## MoSnTe4 in P-6m2
rev-vdW-DF2 results
density of states N(E) averaged over approximately EF ± 0.2 eV: 0.397 states/eV per atom

## TaGaC2 in P63mc
revPBE results
volume: 14.1 Å^3/atom

## CuAu-type InCuSe2, ε_biax = -1% in the (001) plane
PBEsol+D3 results
remark: without LO-TO splitting
highest-frequency Γ mode without LO–TO splitting: 223 cm-1
measured: unstrained InCuSe2 (I-42d): highest zone-centre phonon 212 cm⁻¹ (unpolarised far-infrared reflectivity)

## Al2YLaO6 in Imm2, -1.5% strain applied along the [001] axis
DFT (PBEsol) results
longest Al bond length in the first coordination shell: 1.931 Å
⟨ε⊥⟩: 0.405 %

## SnCdO2 in P4mm
DFT (LDA) results
calculated direct gap Eg,dir: 1.099 eV

## Rb4MnCo3F12 in Cmmm
PBE+U results
volume: 14.9 Å^3/atom

## ScYSi2O7 in C2
DFT (PBEsol) results
volume: 12.1 Å^3/atom

## WNbHfC3 in P3m1
WC results
density of states N(E) averaged over approximately EF ± 0.2 eV: 0.352 states/eV per atom

## SnIn4ZnN6 in Cm
SevenNet-0 (machine-learned potential) results
min. optical phonon freq. at Γ (imag. as negative): 83.51 cm-1

## AlSc2YN4 in P2/m
DFT (PBE) results
volume: 11.7 Å^3/atom

## Pt2HgV2O8 in Fddd
PBE+U results
E_form: -1.52 eV atom⁻¹

## In2PAs in Pmn21
DFT (r2SCAN) results
average electron effective mass: 0.05 m0